Within DFT (r2SCAN), Cr2AlB (P63/mmc) is found to have a lowest optical phonon at the zone centre (negative if imaginary) of 118.9 cm⁻¹. Ga3AlPN3 (Pm) (+1.6% uniaxial strain along [100]) was studied in DFT (PBEsol), where its volume equals 13.2 Å³ per atom. SrAl$_2$PtPb (I4mm) was studied in MACE-MPA-0 (machine-learned potential) (remark: without LO-TO splitting), where its highest zone-center phonon frequency equals 277 cm⁻¹. Ti3Cu4 (I4/mmm) (+1% uniaxial strain along [001]) was studied in DFT (PBEsol), where its lowest optical phonon at the zone centre (negative if imaginary) equals 115.7 cm⁻¹. CdMn$_2$TiO$_6$ (R3) was studied in DFT-LDA, where its largest spin moment on one atom equals 4.582 μB. PbSn$_4$Te$_5$ (C2/m) was studied in PET-MAD-S 1.6 (machine-learned potential) (remark: without LO-TO splitting), where its highest zone-center phonon frequency equals 109 cm⁻¹. Within DFT (r2SCAN), RbHgInF$_6$ (P312) (in the RbHgScF$_6$ lattice) (remark: without LO-TO splitting) is found to have a highest zone-center phonon frequency of 476 cm⁻¹. Within DFT-LDA, BaAlGaO$_4$ (P1) is found to have a calculated band gap of 3.84 eV. Within DFT (r2SCAN), stannite SnHgCu<sub>2</sub>Te<sub>4</sub> is found to have a lattice constant a of 6.258 Å, a lattice constant c of 12.37 Å, a density of 6.559 g/cm³, a mean distance to the nearest neighbour of 2.644 Å, a shortest distance from Hg to its first shell of neighbours of 2.847 Å and a longest distance from Hg to its first shell of neighbours of 2.847 Å. As measured, it has a = 6.191 Å (tetragonal) and a density of 6.66 g/cm³ (tetragonal, directly measured, not X-ray). LaPt$_2$Ge$_2$ (I4/mmm) was studied in r2SCAN+SOC, where its volume equals 19.6 Å³ per atom. Within DFT (PBEsol), half-Heusler HfPdSn (F-43m) (at 0.5 GPa) is found to have a volume of 20.7 Å³ per atom. Measurements on HfPdSn (F-43m) at ambient pressure find a volume of 20.83 Å³/atom (diffraction). Within r2SCAN+D3(BJ)-ATM+SOC, BaMg$_3$La$_2$ (P4/mmm) (ε_[110] = -1.5%, uniaxial) is found to have a volume of 33.7 Å³ per atom. Ba3SiO (Imma) was studied in rMGGAC, where its hole mass (harmonic mean over directions) equals 0.285 m_e. Within hybrid DFT (HSE06), GeSi4C5 (R3m) (on the lattice of SnSi4C5) is found to have a calculated band gap of 2.11 eV. Within DFT (PBEsol), Pd$_2$Si$_3$ (P6$_3$/mmc) is found to have a density of states within about 0.2 eV of the Fermi level of 0.278 states/eV per atom. Within RPA@r2SCAN, HgMoN2 (P63mc) (remark: doubtful: it includes the strain energy of another functional's geometry) is found to have a formation energy of 0.17 eV per atom.